Benchmark for C6H4HgN4S2 (C2/c)

Volume
- experiment: 13.80 Å³/atom (100 K, diffraction)
- calculated, r2SCAN+rVV10: 13.24 Å³/atom